DFT results

trigonal C₄Nb₃Ti₃ (No. 164) (at 10 GPa) was studied in DFT (r2SCAN), where its length of lattice vector a equals 3.055 Å, its lattice constant c equals 15.11 Å, its crystal density equals 6.394 g/cm³, its average nearest-neighbor distance equals 2.113 Å, its smallest first-neighbour distance of titanium equals 2.056 Å and its distance from Ti to its farthest first-shell neighbor equals 2.177 Å.
Within DFT (r2SCAN), tetragonal O₆Pb₂TaTi (No. 123) is found to have a formation energy from the elements of -2.45 eV atom⁻¹.
Ga3AlN4 (Pm) (-2.25% biaxial strain in the (001) plane, other dimensions held) was studied in DFT-PBE, where its me* equals 0.22 m_e.
monoclinic Co₆NiPd (No. 6) (-3% biaxial strain in the (001) plane) was studied in DFT-PBEsol, where its length of lattice vector a equals 4.203 Å, its lattice parameter b equals 2.425 Å, its lattice constant c equals 8.373 Å, its crystal density equals 10.23 g/cm³, its average nearest-neighbor distance equals 2.410 Å and its smallest first-neighbour distance of cobalt equals 2.397 Å.
rhombohedral ordered In₀.₈Al₀.₂N (No. 166) was studied in MACE-MPA-0 (machine-learned potential), where its elastic stiffness c44 equals 97.04 GPa, its ν (Hill average) equals 0.278, its aggregate compressional wave velocity VP equals 6.439 km s⁻¹, its polycrystalline transverse sound velocity equals 3.571 km s⁻¹ and its Debye temperature from elastic constants equals 516.4 K.
Within DFT-PBEsol, rhombohedral ordered PbS₀.₅Se₀.₅ (No. 166) (at 1 GPa) is found to have a length of lattice vector a of 4.217 Å, a lattice constant c of 20.65 Å, a crystal density of 8.229 g/cm³, an average nearest-neighbor distance of 2.962 Å, a smallest first-neighbour distance of selenium of 3.021 Å and a distance from Se to its farthest first-shell neighbor of 3.021 Å.
Within PBEsol+D3(BJ), trigonal Ga₂InP₃ (No. 156) (+1% biaxial strain in the (0001) plane) is found to have a mh* (harmonic average over directions) of 0.194 m_e, a strain energy of 2.292 meV per atom and an average in-plane stress (tensile positive) of 1.696 GPa.
Within PBE0@PBE, monoclinic HfSe₂ (No. 14) is found to have a theoretical direct band gap of 2.397 eV. Measurements on HfSe2 (1T, P-3m1) find a smallest direct gap of 2.02 eV (reflectivity).
Within rev-vdW-DF2, rhombohedral ordered Sn₀.₅Ge₀.₅S₀.₅Te₀.₅ (No. 160) (-3.6% biaxial strain in the (0001) plane) (remark: without LO-TO splitting) is found to have an ω_max(Γ) of 218 cm^-1.
Within DFT (LDA), trigonal CuMnTe₂ (No. 164) (+4.5% shear strain between [11-20] and [0001]) is found to have a net magnetic moment μ of 0.94 μ_B/atom.
gamma-GaSe was studied in rev-vdW-DF2, where its theoretical direct band gap equals 0.644 eV. Measurements on it find a band gap of 2.1 eV (Photoluminescence).
Within rev-vdW-DF2, monoclinic ordered Na₀.₅Li₀.₅C (No. 15) (+1.5% biaxial strain in the (001) plane, other dimensions held) is found to have a theoretical direct band gap of 3.602 eV.
Within DFT-PBEsol, ZrGeO4 (Cmmm) is found to have a crystal density of 5.663 g/cm³, an average nearest-neighbor distance of 1.942 Å, a length of lattice vector a of 6.538 Å, a lattice parameter b of 6.679 Å, a lattice constant c of 3.060 Å and an average Zr-site bond length (6 nearest neighbors) of 2.077 Å.
Within DFT-PBEsol, B11 CuTi (+1.5% uniaxial strain along [110]) is found to have a theoretical E_gap of 0.00 eV.
Within SevenNet-0 (machine-learned potential), ZnHgS2 (P-4m2) (+1.5% uniaxial strain along [100]) is found to have a strain energy of 0.890 meV per atom and a uniaxial stress (tension positive) of 0.805 GPa.
NbWMo2S8 (Pmm2) (-3% uniaxial strain along [010]) was studied in vdW-DF-C09, where its theoretical E_gap equals 0.00 eV.
monoclinic ordered In₀.₂₅Ga₀.₇₅Sb (No. 6) was studied in PET-MAD-S 1.6 (machine-learned potential), where its softest optical mode frequency at q = 0 (negative if unstable) equals 40.13 cm^-1.
Within revTPSS, tetragonal N₂SnSr (No. 129) (at 20 GPa) is found to have a mh* (harmonic average over directions) of 0.780 m_e.
A sheet of MoS2 (-1.2% biaxial strain in its plane) was studied in MACE-MPA-0 (machine-learned potential) (remark: without LO-TO splitting), where its ω_max(Γ) equals 463 cm^-1.
beta-Ge3N4 (P63/m) was studied in DFT-PBEsol, where its mh* (harmonic average over directions) equals 5.570 m_e.
CuAu-ordered In₀.₅Ga₀.₅Sb (No. 115) was studied in r2SCAN+rVV10+SOC, where its softest optical mode frequency at q = 0 (negative if unstable) equals 44.99 cm^-1.
marcasite FeS2 (Pnnm) was studied in GW (G0W0@PBE), where its theoretical E_gap equals 0.69 eV.
Within PBE+U, trigonal ordered Cd₀.₅Zn₀.₅O (No. 156) (at 20 GPa) (remark: without LO-TO splitting) is found to have an ω_max(Γ) of 652 cm^-1.
TlBi (Pm-3m) (at 1 GPa) was studied in DFT (r2SCAN), where its volume per atom equals 30.2 Å³ per atom.
Within DFT-PBE, orthorhombic ordered NbW₀.₅Mo₀.₅ (No. 35) is found to have a volume per atom of 16.9 Å³ per atom.
Within PET-MAD-S 1.6 (machine-learned potential), hexagonal Br₂ClTl₃ (No. 187) (-2.4% biaxial strain in the (0001) plane) (remark: without LO-TO splitting) is found to have an ω_max(Γ) of 147 cm^-1.
monoclinic C₅Ca₄Fe₃ (No. 12) was studied in DFT-PBE, where its length of lattice vector a equals 11.30 Å, its lattice parameter b equals 3.681 Å, its lattice constant c equals 9.980 Å and its interaxial angle β in the conventional cell equals 111.9 °.
Within MACE-MPA-0 (machine-learned potential), cubic CoMnOsSi (No. 216) is found to have a volume per atom of 12.2 Å³ per atom.
tetragonal O₄ScTa (No. 119) was studied in DFT-PBEsol, where its volume per atom equals 13.1 Å³ per atom.
Within PBE+D3(BJ), trigonal Cd₆S₅Se (No. 156) is found to have a theoretical direct band gap of 0.742 eV.
Within MACE-MPA-0 (machine-learned potential), monoclinic Cd₅PbS₂Se₄ (No. 8) (-1.5% uniaxial strain along [010]) is found to have a strain energy of 0.697 meV per atom and a uniaxial stress (tension positive) of -0.491 GPa.
Within SevenNet-l3i5 (machine-learned potential), trigonal CuHgO₂ (No. 156) (remark: doubtful: it relaxed to a cell whose proportions differ from the given one's by over 8%) is found to have a formation energy from the elements of -0.25 eV atom⁻¹.